Simulation summary

Calculations on In₂WO₆ [P321] with HSE06 yield a net magnetization of 0.00 μ_B/atom.
Calculations on the (100) surface of KLiAgSbS4 [P-421m] with r²SCAN+rVV10 yield a γ_surf of 0.37 J/m².
Calculations on KBa₃CaB₃N₆ [R3̄m] with HSE06 yield a theoretical minimum direct band gap of 3.68 eV, a bandgap calculated with spin–orbit coupling (SOC) of 3.50 eV, a ρ of 4.15 g/cm³ and an energy above the lowest-energy combination of other phases of -3 meV per atom.
With RPBE, we obtain for a (100)-oriented surface of UZr₃C₄ [I4/mmm] (remark: on (100), N next to Zr, H to C) a RPBE dissociative adsorption energy of NH₃ (adjacent fragments) of -0.34 eV.
Calculations on Hf₃ZrSi₂ [P6̄2m] with r²SCAN yield a ρ of 9.90 g/cm³, an energy above the lowest-energy combination of other phases of 50 meV per atom, an atomization energy per atom of 6.43 eV/atom and a total DOS at the Fermi energy of 0.36 per eV per atom.
With r²SCAN, we obtain for Heusler Pd2MnSb [Fm-3m] a V/N of 16.7 Å³/atom. Experiment gives it a volume of 16.57 Å³/atom (diffraction).
With r²SCAN, we obtain for a (001)-oriented surface of NaIn₇As₆Te₂ [P4̄m2] a γ_surf of 0.33 J/m².
With HSEsol, we obtain for Rb₃TlCu₂Nb₂O₂Te₆ [P2₁] a V/N of 32.6 Å³/atom.
With r²SCAN, we obtain for LiCa3ErO5 [P21] a ρ of 4.74 g/cm³ and an energy above the lowest-energy combination of other phases of 33 meV per atom.
Calculations on K₂In₃Sn₂B₄N₄ [P6̄m2] with r²SCAN yield a ρ of 3.82 g/cm³, an energy above the lowest-energy combination of other phases of 110 meV per atom, an atomization energy per atom of 4.73 eV/atom and a total DOS at the Fermi energy of 0.24 per eV per atom.
Calculations on (H₃O)CdI₂Cl [P3̄m1] with r²SCAN+rVV10 yield a ρ of 4.06 g/cm³ and an atomization energy per atom of 2.77 eV/atom.
With HSE06, we obtain for Ti3B16O6N16 [P-3] a theoretical bandgap energy of 1.89 eV.
With vdW-DF-cx, we obtain for Sc(TeO3)(OH) [P21/m] a net magnetization of 0.00 μ_B/atom.
Calculations on the (110) surface of KSn2I4Br [Cmcm] with r²SCAN yield a γ_surf of 0.05 J/m².
Calculations on a (101̄1)-oriented surface of Na₃PtAu₂Sn₃ [P6̄2m] with r²SCAN yield a γ_surf of 0.61 J/m².
With r²SCAN, we obtain for Nb₁₂Al₄SiC₆P [P6̄] a V/N of 14.3 Å³/atom.
With r²SCAN, we obtain for a (331)-oriented surface of full-Heusler Fe₂NbAl [Fm3̄m] (NSP calculation) a γ_surf of 3.34 J/m².
With r²SCAN, we obtain for interstitial H in GdB3O6 [R3] (remark: may include the filling of a band) an E_bind (single H interstitial) of -2.14 eV.
With r²SCAN+rVV10, we obtain for Tl₂Mg₃Te₄ [P3̄m1] a V/N of 29.2 Å³/atom.
Calculations on ScSbO₄ [I4₁/a] with r²SCAN+rVV10 yield a V/N of 11.7 Å³/atom.
Calculations on Ca2YHf3Sb6 [C2/m] with r²SCAN yield a ρ of 7.23 g/cm³, an energy above the lowest-energy combination of other phases of 19 meV per atom, an atomization energy per atom of 4.48 eV/atom and a total DOS at the Fermi energy of 0.25 per eV per atom.
Calculations on SrRhGe₃ [P4/nmm] with r²SCAN yield a compression modulus of 67 GPa.
Calculations on SrBi₂O₄ [Pbam] (NSP calculation) with r²SCAN+rVV10 yield a ρ of 6.73 g/cm³ and an atomization energy per atom of 4.40 eV/atom. As measured, SrBi2O4 (C2/m) has a density of 7.392 g/cm³ (from XRD lattice parameters).
Calculations on a (001)-oriented surface of NbVO₅ [P4/n] (slab: large) with the study of adsorption in HSE06 (starting from r²SCAN's structures) yield an energy of hydrogen adsorption with the Heyd–Scuseria–Ernzerhof (HSE06) functional of -0.56 eV.